[r2SCAN meta-GGA] InV4C2Sb in No. 187, mercury substitutional on indium (Hg_In), on 1 of 4 sublattice sites: unit-cell edge length a = 3.115 Å, unit cell dimension c = 12.81 Å, doped-site bond distance d_avg, averaged over the 12 nearest neighbours = 3.024 Å, change in cell volume per atom = -0.151 %
[GGA-PBEsol] 3R-silver indium oxide: unit-cell edge length a = 3.283 Å, unit cell dimension c = 18.82 Å, D_calc = 7.225 g/cm3, avg. NN distance rNN = 2.091 Å, average bond length from O to its 4 closest atoms = 2.149 Å; vs lab value: a = 3.276, c = 18.875 Å (3-layer polytype, powder X-ray diffraction)
[r2SCAN meta-GGA] Ti5Ge3 in No. 69: unit-cell edge length a = 9.401 Å, lattice constant b = 9.401 Å, unit cell dimension c = 11.59 Å
[HSE06 hybrid DFT] chalcopyrite cadmium tin diphosphide, magnesium substitutional on cadmium (Mg_Cd), on 1 of 8 sublattice sites: unit-cell edge length a = 5.932 Å, unit cell dimension c = 11.56 Å, doped-site bond distance d_avg, averaged over the 4 nearest neighbours = 2.549 Å, change in cell volume per atom = -0.289 %
[r2SCAN meta-GGA] La4Bi2AsN2 in C2/m, In substituting for Bi, 1 in 6: unit-cell edge length a = 16.50 Å, lattice constant b = 4.270 Å, unit cell dimension c = 9.165 Å, mean shortest interatomic distance from the doping site = 2.898 Å, change in cell volume per atom = -0.235 %
[GGA-PBEsol] Fr2Te3 in Cc: unit-cell edge length a = 8.350 Å, lattice constant b = 12.50 Å, unit cell dimension c = 8.433 Å
[r2SCAN meta-GGA] AlNi2Hf2Sb in No. 122: unit-cell edge length a = 5.984 Å, unit cell dimension c = 11.97 Å, D_calc = 9.657 g/cm3, avg. NN distance rNN = 2.554 Å, minimum atomic pair distance r_min = 2.536 Å
[r2SCAN meta-GGA] SnPd7P2Te2 in No. 139, antimony substitutional on tellurium (Sb_Te), on 1 of 4 sublattice sites: unit-cell edge length a = 3.932 Å, unit cell dimension c = 28.81 Å, doped-site bond distance d_avg, averaged over the 5 nearest neighbours = 2.776 Å, change in cell volume per atom = 0.068 %
[r2SCAN meta-GGA] Sc4YMgSe8 in No. 160, chlorine substitutional on selenium (Cl_Se) (next to 1 Mg and 3 Sc), on 1 of 16 sublattice sites: unit-cell edge length a = 7.962 Å, unit cell dimension c = 19.74 Å, doped-site bond distance d_avg, averaged over the 4 nearest neighbours = 2.790 Å, change in cell volume per atom = -0.200 %
[r2SCAN meta-GGA] V2Ti5HfN4 in No. 6: unit-cell edge length a = 6.879 Å, lattice constant b = 3.018 Å, unit cell dimension c = 7.049 Å
[r2SCAN meta-GGA] Re3MoO12 in Pmmm, Nb substituting for Re (site 1 of 2), 1 in 6: unit-cell edge length a = 3.835 Å, lattice constant b = 5.337 Å, unit cell dimension c = 10.68 Å, doped-site bond distance d_avg, averaged over the 6 nearest neighbours = 1.960 Å, change in cell volume per atom = 1.785 %
[HSE06 hybrid DFT] LiNbO3-type zinc metatitanate, lead substitutional on titanium (Pb_Ti), on 1 of 8 sublattice sites: unit-cell edge length a = 5.122 Å, unit cell dimension c = 13.85 Å, doped-site bond distance d_avg, averaged over the 3 nearest neighbours = 2.082 Å, change in cell volume per atom = 2.543 %
[r2SCAN meta-GGA] InAl2As2Sb in Pm, Ga substituting for In (next to 3 As and 1 Sb), 1 in 4: unit-cell edge length a = 7.287 Å, lattice constant b = 4.200 Å, unit cell dimension c = 10.28 Å, doped-site bond distance d_avg, averaged over the 4 nearest neighbours = 2.519 Å, change in cell volume per atom = -1.870 %
[r2SCAN meta-GGA] Cd7HgSe7Te in P3m1, Ga substituting for Cd (site 1 of 7), 1 in 21: unit-cell edge length a = 4.386 Å, unit cell dimension c = 28.50 Å, doped-site bond distance d_avg, averaged over the 4 nearest neighbours = 2.484 Å, change in cell volume per atom = -0.148 %
[GGA-PBEsol] TlC4O2F2 in No. 2: unit-cell edge length a = 3.782 Å, lattice constant b = 6.872 Å, unit cell dimension c = 10.10 Å; vs lab value: a = 3.718, b = 6.76, c = 10.202 Å (293 K, X-ray diffraction, on the paper's own axes)
[r2SCAN meta-GGA] Al5As2Sb3 in No. 8, selenium substitutional on arsenic (Se_As) (site 1 of 2), on 1 of 6 sublattice sites: unit-cell edge length a = 13.95 Å, lattice constant b = 4.270 Å, unit cell dimension c = 10.33 Å, doped-site bond distance d_avg, averaged over the 4 nearest neighbours = 2.593 Å, change in cell volume per atom = 0.315 %
[r2SCAN meta-GGA] BiSnRb in No. 186, aluminum substitutional on tin (Al_Sn), on 1 of 8 sublattice sites: unit-cell edge length a = 4.583 Å, unit cell dimension c = 13.54 Å, doped-site bond distance d_avg, averaged over the 3 nearest neighbours = 2.818 Å, change in cell volume per atom = -0.453 %
[r2SCAN meta-GGA] LaFe2C2 in Fddd: unit-cell edge length a = 5.894 Å, lattice constant b = 8.584 Å, unit cell dimension c = 9.399 Å, D_calc = 7.671 g/cm3, avg. NN distance rNN = 2.117 Å, minimum atomic pair distance r_min = 1.951 Å
[r2SCAN meta-GGA] Au in Im-3m, Ni substituting for Au, 6.25% Ni: unit-cell edge length a = 3.251 Å, doped-site bond distance d_avg, averaged over the 8 nearest neighbours = 2.729 Å, change in cell volume per atom = -2.155 %
[r2SCAN meta-GGA] Mo3Ti in No. 225, scandium substitutional on titanium (Sc_Ti), on 1 of 8 sublattice sites: unit-cell edge length a = 6.305 Å, doped-site bond distance d_avg, averaged over the 8 nearest neighbours = 2.767 Å, change in cell volume per atom = 0.677 %
[HSE06 hybrid DFT] β-ThNa2F6, oxygen substitutional on fluorine (O_F) (3-fold site), on 1 of 18 sublattice sites: unit-cell edge length a = 6.045 Å, unit cell dimension c = 3.847 Å, doped-site bond distance d_avg, averaged over the 3 nearest neighbours = 2.413 Å, change in cell volume per atom = 0.751 %
[r2SCAN meta-GGA] Rh2ZrHf3 in No. 99, titanium substitutional on hafnium (Ti_Hf) (next to 5 Hf, 4 Rh and 4 Zr), on 1 of 12 sublattice sites: unit-cell edge length a = 3.247 Å, unit cell dimension c = 10.56 Å, doped-site bond distance d_avg, averaged over the 13 nearest neighbours = 3.033 Å, change in cell volume per atom = -1.069 %
[r²SCAN+D3(BJ)] ReNbS4 in No. 2, bismuth substitutional on niobium (Bi_Nb), on 1 of 6 sublattice sites: unit-cell edge length a = 6.351 Å, lattice constant b = 6.731 Å, unit cell dimension c = 6.659 Å, doped-site bond distance d_avg, averaged over the 8 nearest neighbours = 2.821 Å, change in cell volume per atom = 2.903 %
[r2SCAN meta-GGA] Cu2Pt3 in No. 166: unit-cell edge length a = 2.723 Å, unit cell dimension c = 32.64 Å
[r2SCAN meta-GGA] Cu2CaO4 in No. 88, zinc substitutional on copper (Zn_Cu), on 1 of 8 sublattice sites: unit-cell edge length a = 5.728 Å, unit cell dimension c = 9.466 Å, doped-site bond distance d_avg, averaged over the 4 nearest neighbours = 1.917 Å, change in cell volume per atom = 0.809 %
[GGA-PBEsol] Li3K2Br5 in No. 12: unit-cell edge length a = 14.30 Å, lattice constant b = 4.181 Å, unit cell dimension c = 10.02 Å
[r2SCAN meta-GGA] AlIn4ScN6 in No. 156, germanium substitutional on indium (Ge_In) (site 4 of 4), on 1 of 16 sublattice sites: unit-cell edge length a = 3.453 Å, unit cell dimension c = 16.68 Å, doped-site bond distance d_avg, averaged over the 4 nearest neighbours = 1.901 Å, change in cell volume per atom = -1.157 %
[r2SCAN meta-GGA] RuNb2Ta2 in No. 139: unit-cell edge length a = 3.215 Å, unit cell dimension c = 16.43 Å
[r2SCAN meta-GGA] Al9Cu2Ir in No. 123: unit-cell edge length a = 3.872 Å, unit cell dimension c = 11.64 Å
[r2SCAN meta-GGA] CaPdAl2Si in Fmm2: unit-cell edge length a = 5.723 Å, lattice constant b = 5.728 Å, unit cell dimension c = 11.28 Å, D_calc = 4.105 g/cm3, avg. NN distance rNN = 2.618 Å, average bond length from Si to its 5 closest atoms = 2.592 Å
[r2SCAN meta-GGA] chalcopyrite CuBSe2 in I-42d, Ta substituting for Cu, 1 in 8: unit-cell edge length a = 5.311 Å, unit cell dimension c = 9.776 Å, doped-site bond distance d_avg, averaged over the 4 nearest neighbours = 2.448 Å, change in cell volume per atom = 1.960 %
[HSE06 hybrid DFT] SnInI3 in No. 148: unit-cell edge length a = 8.377 Å, unit cell dimension c = 23.36 Å, D_calc = 4.311 g/cm3, avg. NN distance rNN = 3.145 Å, minimum atomic pair distance r_min = 3.059 Å